D019 MoIr₃, +2.4% (11-20) biaxial strain, out-of-plane dimension fixed by r2SCAN meta-GGA (remark: without LO-TO splitting) -> ω_max(Γ) 190 cm-1
orthorhombic Ir1 Nb1 Ni1 Pt1 (space group Pmmm, #47) by r2SCAN meta-GGA (remark: without LO-TO splitting) -> ω_max(Γ) 193 cm-1
tetragonal Ca1 La2 N1 Sn1 (space group P4/mmm, #123) by PET-MAD-S 1.6 (machine-learned potential) (remark: without LO-TO splitting) -> ω_max(Γ) 300 cm-1
tetragonal ordered Mg₀.₂Cd₀.₈O (space group I-4, #82), -2.25% [001] uniaxial strain, lateral dimensions fixed by PBEsol0+SOC (remark: without LO-TO splitting) -> ω_max(Γ) 549 cm-1
tetragonal As1 Ga2 In2 Sb3 (space group P-4m2, #115) by HSEsol (remark: without LO-TO splitting) -> ω_max(Γ) 228 cm-1
orthorhombic Al6 Hf1 Ru3 Ti2 (space group Imm2, #44) by PET-OMat-S (machine-learned potential) (remark: without LO-TO splitting) -> ω_max(Γ) 391 cm-1
cubic Mg2 Si1 (space group Fm-3m, #225), external pressure of 1.5 GPa by r2SCAN meta-GGA (remark: without LO-TO splitting) -> ω_max(Γ) 299 cm-1; vs experiment: Mg2 Si1 (Fm-3m) at ambient pressure: highest zone-centre phonon 266.9 cm⁻¹ (300 K, infrared-active TO mode)
rhombohedral Bi1 Na1 S1 Te1 (space group R3m, #160) by DFT (PBEsol) (remark: without LO-TO splitting) -> ω_max(Γ) 200 cm-1
tetragonal Hf1 O8 Pb1 Zr2 (space group I-42m, #121) by DFT (PBEsol) (remark: without LO-TO splitting) -> ω_max(Γ) 668 cm-1
trigonal Mn2 O6 Zr1 (space group P-31m, #162), lattice fixed to that of TiMn₂O₆ by r2SCAN meta-GGA (remark: without LO-TO splitting) -> ω_max(Γ) 864 cm-1
tetragonal Al2 Co3 W1 (space group P4/mmm, #123), +1.5% (001) biaxial strain, out-of-plane dimension fixed by HSE06 hybrid DFT (remark: without LO-TO splitting) -> ω_max(Γ) 415 cm-1
AlB2-type TaB2 (space group P6/mmm) by DFT-LDA (remark: without LO-TO splitting) -> ω_max(Γ) 828 cm-1